titanite-type CaGe2O5 (C2/c)
functional: AM05
calculated band gap: 2.83 eV

rhombohedral PbCaS2 (R-3m)
functional: PBEsol
elastic Debye temperature θD: 292.3 K

Be2CdHgSe4 (I-4)
functional: r2SCAN
ΔEf: -0.70 eV/atom

monoclinic Pb6S5Se (C2/m)
functional: PBEsol
lowest zone-center optical phonon frequency (negative if imaginary): 45.13 cm-1

tetragonal LaAgTe2 (P-421m)
functional: MACE-MPA-0+D3(BJ) (machine-learned potential)
bulk elastic modulus: 33 GPa

Heusler MgNi2Sb
functional: optB88-vdW
lowest zone-center optical phonon frequency (negative if imaginary): 96.26 cm-1

tetragonal Rb2HgSe2 (I4/mmm)
functional: PBEsol
average volume per atom: 41.2 Å^3/atom

Lu2S3 (C2/c)
functional: WC
calculated minimum direct energy gap: 1.661 eV

Cd4PbS5 (I4/mmm)
functional: r2SCAN+SOC
average volume per atom: 21.5 Å^3/atom

L12 PtPd3 (Pm-3m), -3% (001) biaxial strain
functional: SCAN
remark: doubtful
average Fermi velocity: 2.794 10⁵ m/s

hexagonal TaNb2N3 (P-62c)
functional: OFR2
average volume per atom: 11.3 Å^3/atom

Li2AlInSe4 (I-4)
functional: PBEsol
calculated minimum direct energy gap: 2.166 eV

tetragonal Cu2NiI4 (I-42m)
functional: WC
magnetic moment: 0.00 μ_B/atom

NaLiGeF6 (P312)
functional: PET-MAD-S 1.6 (machine-learned potential)
average volume per atom: 11.8 Å^3/atom

monoclinic SrZnIn (C2/m)
functional: PET-OMAD-S (machine-learned potential)
ω_max(Γ) of the simulation cell: 159.5 cm-1

LaCoNiP2 (I-4m2), +2% biaxial strain in the (001) plane, other dimensions held
functional: HSE06
calculated band gap: 0.00 eV

La6LuScO2 (Fm-3m), +1% biaxial strain in the (001) plane
functional: r2SCAN
lowest zone-center optical phonon frequency (negative if imaginary): 42.26 cm-1

In2BiSbSe4 (P2/m), -0.8% biaxial strain in the (001) plane
functional: PET-OMAD-S (machine-learned potential)
E(ε) − E(0): 0.374 meV atom⁻¹
⟨σ∥⟩ (tension positive): -0.314 GPa

CdSiN2 (I-42d)
functional: HSE06
ω_max(Γ) of the simulation cell: 928.6 cm-1

orthorhombic Mo2WH3 (Cmcm)
functional: PBEsol
average volume per atom: 8.6 Å^3/atom

TiAuZn2 (P4/mmm)
functional: HSE06
ΔEf: -0.20 eV/atom

orthorhombic NbCrMo (Imma)
functional: HSE06
calculated band gap: 0.00 eV

tetragonal RbCu4S3 (P4/mmm)
functional: r2SCAN
remark: doubtful: the average over energy may be far from the value at the Fermi level itself, and can even change the other way
D(E) averaged from about 0.2 eV below to about 0.2 eV above EF: 0.521 states/eV per atom

orthorhombic ScAl2Si (Cmcm)
functional: r2SCAN
ρ(300 K): 23.3 μΩ·cm

rhombohedral La2CoSn (R3m), -1.6% (11-20) biaxial strain
functional: PBEsol
lowest zone-center optical phonon frequency (negative if imaginary): 81.64 cm-1

orthorhombic Zr3Ga (Pmmn), in the unit cell of Ti3Ga
functional: PBEsol
D(E) averaged from about 0.2 eV below to about 0.2 eV above EF: 0.927 states/eV per atom

beta-MoSi2
functional: PBEsol+DMFT
calculated band gap: 0.00 eV

Co4Mn3NiB4 (Amm2)
functional: PBEsol+DMFT
maximum long-time d-shell magnetic moment in the paramagnetic phase: 1.884 μB
instantaneous d-shell moment (maximum over sites): 2.604 μB

tetragonal TaCuPtPd (I-4m2)
functional: SevenNet-0 (machine-learned potential)
elastic stiffness c44: 60.38 GPa
νH: 0.407
isotropic aggregate VP: 4.332 km s⁻¹
vt (polycrystal): 1.713 km s⁻¹
elastic Debye temperature θD: 233.9 K

D022 VPt3 (I4/mmm), +3% (100) biaxial strain
functional: r2SCAN
lattice parameter c: 8.141 Å
volumetric mass density: 17.49 g/cm3
mean nearest-neighbour distance: 2.727 Å
shortest Pt nearest-neighbour distance: 2.727 Å
longest Pt bond length in the first coordination shell: 2.869 Å
relative change in the (100) interplanar spacing: -3.336 %
lab value: unstrained VPt3 (I4/mmm): a = 3.846, c = 7.796 Å

MgCu2SiSe4 (I-42m)
functional: r2SCAN
ΔEf: -0.64 eV/atom

Ba3V2O8 (R-3m)
functional: OFR2
calculated band gap: 3.83 eV
lab value: optical gap = 4.0 eV (rhombohedral, fundamental absorption boundary, optical absorption)